{"formula": "hexagonal H", "sg": "P6_3/mmc, hexagonal", "xc": "GW (G0W0@PBE)", "calculated smallest direct gap [eV]": 14.64, "experiment": "H2 (solid, P63/mmc): optical gap = 11.1 eV (solid hydrogen, absorption edge, approximate)"}
{"formula": "tetrataenite (NiFe)", "xc": "DFT-LDA", "remark": "doubtful: it includes the strain energy of another functional's geometry", "formation energy [eV/atom]": 0.01}
{"formula": "distorted 1T-NbTe2", "case": "-0.8% (001) biaxial strain", "xc": "r2SCAN+rVV10", "density of states within about 0.2 eV of the Fermi level [states/eV per atom]": 0.375}
{"formula": "monoclinic ScCN", "sg": "C2/m, monoclinic", "xc": "MACE-MPA-0 (machine-learned potential)", "volume [Å³/atom]": 11.2}
{"formula": "Al6TeS2Se3", "case": "2D form", "xc": "GGA-PBE", "remark": "doubtful", "electron affinity [eV]": 3.77}
{"formula": "Au", "xc": "GGA-PBE", "bulk modulus [GPa]": 141, "experiment": "bulk modulus = 166 GPa (298 K)"}
{"formula": "tetragonal CaPd2Ge2", "sg": "I4/mmm, tetragonal", "case": "under 8 GPa", "xc": "DFT-LDA", "volume [Å³/atom]": 16.7}
{"formula": "BaSrRu2O6", "sg": "P4/mmm", "case": "-1.5% biaxial strain in the (100) plane", "xc": "MACE-MPA-0 (machine-learned potential)", "volume [Å³/atom]": 12.9}
{"formula": "rhombohedral HfTiC", "sg": "R3m, rhombohedral", "xc": "SCAN", "calculated band gap [eV]": 0.00}
{"formula": "cubic SnGe5N8", "sg": "F-43m, cubic", "xc": "HSE06@PBE", "calculated band gap [eV]": 2.49}
{"formula": "monoclinic SnSSe", "sg": "Cm, monoclinic", "case": "+0.8% (001) biaxial strain", "xc": "GLLB-SC", "calculated band gap [eV]": 1.45, "experiment": "SnSSe (alloy, P-3m1): band gap = 1.59 eV (nanostructure, diffuse reflectance)"}
{"formula": "monoclinic AlNO4", "sg": "P2_1, monoclinic", "xc": "MACE-MPA-0 (machine-learned potential)", "formation energy [eV/atom]": -1.12}